DFT results

With HSE, we obtain for SnYCsCl6(11-20) surface [P312] (7.2 Å thick film) a computed smallest valence-to-conduction band gap at the same k-point of 4.950 eV. With HISS, we obtain for the (110) surface of copper germanium sulfide (Cu2GeS3) [Cmc21] (11.1 Å thick film) a computed smallest valence-to-conduction band gap at the same k-point of 2.514 eV. When bulk Cu2GeS3 (Cc) is measured, the band gap is 1.59 eV (exciton photoluminescence). Calculations on Bi2MgSr2(110) surface [Cmc21] (4.7 Å thick film) with HISS yield a computed smallest valence-to-conduction band gap at the same k-point of 1.587 eV. With HSE, we obtain for Ga4InSb5(100) surface [Imm2] (6.6 Å thick film) a computed smallest valence-to-conduction band gap at the same k-point of 0.775 eV. Calculations on scheelite LuNbO4 [I41/a] with HSE yield a computed smallest valence-to-conduction band gap at the same k-point of 5.576 eV. Calculations on the (110) surface of HgZn2S3 [P21] (7.6 Å film) with HISS yield a computed smallest valence-to-conduction band gap at the same k-point of 3.275 eV. With GGA-PBEsol, we obtain for HgCd3S2Te2(11-20) surface [P3m1] (6.5 Å thick film) a computed smallest valence-to-conduction band gap at the same k-point of 1.592 eV. With HSE, we obtain for Pb5S3Se2(110) surface [I4/mmm] (9.0 Å thick film) a computed smallest valence-to-conduction band gap at the same k-point of 1.392 eV. With HISS, we obtain for the (001) surface of NaSO4 [P-1] (11.5 Å film) a computed smallest valence-to-conduction band gap at the same k-point of 7.981 eV. With MS-PBEl, we obtain for a thin (11-20)-oriented layer of CaBa4Te5 (approx. thickness: 10 Å, orientation: {110} (parent cubic basis), substitution: Pb for outermost Ba) a computed smallest valence-to-conduction band gap at the same k-point of 1.024 eV. With r2SCAN+D3(BJ), we obtain for HfSi2C3(100) surface [Imm2] (9.6 Å thick film) a computed smallest valence-to-conduction band gap at the same k-point of 1.353 eV. With r²SCAN, we obtain for the (0001) surface of CdO [P63/mmc] (11.8 Å film) a computed smallest valence-to-conduction band gap at the same k-point of 0.710 eV. In the lab, bulk CdO (Fm-3m) shows a smallest direct gap of 2.3 eV (approximate). With HISS, we obtain for SrSbS2I(010) surface [P21/m] (15.7 Å thick film) a computed smallest valence-to-conduction band gap at the same k-point of 2.919 eV. Calculations on a sheet of ZnBi2F12 [P-1] (1 layer) with rVV10 yield a computed smallest valence-to-conduction band gap at the same k-point of 2.152 eV. With N12-SX, we obtain for ZnMg2O3 [Cmmm] a computed smallest valence-to-conduction band gap at the same k-point of 5.371 eV. With sX-LDA, we obtain for the (100) surface of InGaAl3P5 [Imm2] (7.8 Å film) a computed smallest valence-to-conduction band gap at the same k-point of 2.048 eV. Calculations on Hg2MgSeTe2(010) surface [Cm] (6.8 Å thick film) with PBEsol+D3 yield a computed smallest valence-to-conduction band gap at the same k-point of 1.269 eV. With HISS, we obtain for a free-standing 2D crystal of SnGeSe2 [P21/m] (1L) a computed smallest valence-to-conduction band gap at the same k-point of 2.063 eV. With HSE, we obtain for the (110) surface of LiAlSe2 [I-42d] (4.1 Å film) a computed smallest valence-to-conduction band gap at the same k-point of 4.215 eV. Measurements on bulk LiAlSe2 (Pna21) find a band gap of 3.6 eV (powder, optical band gap). With rVV10, we obtain for stannite CdCu2SiTe4 a computed smallest valence-to-conduction band gap at the same k-point of 0.360 eV. Calculations on CdGeN2 [I-42d] with PBEsol+D3(BJ) yield a computed smallest valence-to-conduction band gap at the same k-point of 0.878 eV. With HSE12, we obtain for Ni2TiHfSi2 [R3m] a computed smallest valence-to-conduction band gap at the same k-point of 1.681 eV. Calculations on In2NAs(110) surface [Pmc21] (16.9 Å thick film) with GGA-PBEsol yield a computed smallest valence-to-conduction band gap at the same k-point of 0.331 eV. Calculations on a free-standing 2D crystal of boron monoselenide (BSe) [R-3m] (2L) with HSE06+D3(BJ) yield a computed smallest valence-to-conduction band gap at the same k-point of 3.972 eV.